DFT results

Compound	Space group	System	Theory	Remark	Result	measured
alpha-gallium germanium telluride	-	2D sheet, number of layers: 2	PBE+D3(BJ)	-	energy of cleavage 0.3 J m-2	-
6R-calcium disilicide	R-3m	-	GGA-PBEsol	-	a-axis lattice constant 3.853 Å; unit cell dimension c 29.84 Å	a = 3.855, c = 30.6 Å (C12)
Pt4SeS5Te2	-	sheet	LDA	doubtful	ionisation energy 5.5 eV	-
InCuSTe	R3m	platinum-on-copper substitution (Pt_Cu), 1 of 7 replaced	r²SCAN	-	substitution energy 0.6 eV	-
AlInHgO4	R3m	-	GGA-PBE	-	elastic stiffness constant C33 275.8 GPa; elastic stiffness constant C44 5.83 GPa	-
diamond cubic Si	Fd-3m	(111) surface, 9.5 Å film, hydrogen-capped	revTPSS	-	ionisation energy 4.9 eV	-
ZnTi2	-	slab cut parallel to the (001) plane, about 11 Å thick, with hafnium in place of the outermost titanium	LDA	-	density of states N(E) averaged over approximately E_F ± 0.2 eV 1.034 states/eV per atom; maximum spin magnetic moment on a single atom 0.000 μB	-
NbN	-	(10-10) film, about 10 Å thick	r²SCAN	-	density of states N(E) averaged over approximately E_F ± 0.2 eV 0.415 states/eV per atom	-
CdZn2O3	R3	-	r²SCAN	-	V/N 13 Å³/atom	-
WTaO4(010) surface	Cmmm	slab thickness = 3.5 Å	GGA-PBE	-	⟨d_NN⟩ 1.984 Å; slab thickness d between the centres of the outermost atoms 2.659 Å; min. internuclear distance 1.928 Å	-
Zr3CN2	Immm	(010) surface, 6.9 Å film	LDA	-	density of states N(E) averaged over approximately E_F ± 0.2 eV 0.296 states/eV per atom	-
3R-molybdenum diselenide	R3m	2D sheet, number of layers: 1	HSE06@PBE	doubtful: the step to a band edge, which was taken from another method's bands, may not hold here	computed minimum direct energy gap 1.985 eV	bulk MoSe2 (P63/mmc): smallest direct gap = 1.57 eV (300 K, A exciton transition energy, exciton binding not added)
rutile-type silica(110) surface	-	slab thickness = 11.9 Å	GGA-PBE	-	ionisation energy 8.0 eV	SiO2 (amorphous): ionisation energy = 9.4 eV
Li2AuP	P63/mmc	(0001) surface, 7.8 Å film	GGA-PBE	-	surface energy 0.4 J m-2	-
MoW2S4Se2	Cm	-	PET-MAD-S 1.6+D3(BJ) (machine-learned potential)	-	formation energy -0.9 eV atom⁻¹	-
GaInSe2	R3m	-	r²SCAN	-	hole effective mass (harmonic mean over directions) 0.201 mₑ	-
Pt2SnSe6	C2/m	2D sheet, number of layers: 1	rev-vdW-DF2	doubtful: it includes the strain energy of another functional's geometry	formation energy -0.3 eV atom⁻¹	-
delta-WN	P-6m2	(11-20) surface, 4.3 Å film	GGA-PBEsol	-	surface energy 2.3 J m-2	-
wurtzite MgTe	P63mc	(10-10) surface, 4.0 Å film	PBE+D3	-	electron affinity 2.9 eV	-
Ta2PdS3Se3	-	2D sheet	GGA-PBEsol	doubtful	work function Φ 5.5 eV	-
CdSn5O6	Pmm2	-	PBE+D3(BJ)	-	formation energy -1.2 eV atom⁻¹	-
NiAg3	Pm-3m	(111) surface, 6.8 Å film	GGA-PBE	doubtful: it includes the strain energy of another functional's geometry	surface energy 0.9 J m-2	-
Zr2Al4C5	R-3m	tin-on-aluminum substitution (Sn_Al) (site 2 of 2), dopant: Sn, 25%	LDA	-	density of states N(E) averaged over approximately E_F ± 0.4 eV 0.112 states/eV per atom	-
SnHfO4(010) surface	Cmmm	slab thickness = 3.4 Å	GGA-PBEsol	-	⟨d_NN⟩ 2.039 Å; slab thickness d between the centres of the outermost atoms 2.580 Å; min. internuclear distance 2.024 Å	-
PbTl2GeTe2	R3m	sheet, 1 layer	PBE+D3(BJ)	-	energy of cleavage 0.4 J m-2	-
GaInS2(100) surface	Pmn21	slab thickness = 5.7 Å	GGA-PBEsol	-	electron affinity 4.8 eV	-
NiFeSe2(11-20) surface	P-3m1	slab thickness = 5.4 Å	GGA-PBE	doubtful: it includes the strain energy of another functional's geometry	surface energy 0.4 J m-2	-
GeSiO4	C2	-	r²SCAN	doubtful: it includes the strain energy of another functional's geometry	formation energy -2.4 eV atom⁻¹	-
pyrochlore lanthanum hafnate	-	-	GGA-PBE	-	V/N 14 Å³/atom	-
Pd3NaO4	Pm-3n	neutral antisite palladium on the sodium sublattice (Pd_Na), 32-atom supercell	GGA-PBE	doubtful	density of states N(E) averaged over approximately E_F ± 0.4 eV 0.548 states/eV per atom	-
KAgO2	P21/c	(010) surface, 5.6 Å film	HSE06@PBE	doubtful: the step to a band edge, which was taken from another method's bands, may not hold here	computed bandgap energy 1.3 eV	-
thorium oxyselenide	P4/nmm	-	r²SCAN	-	V/N 19 Å³/atom	volume = 19.10 Å³/atom (diffraction)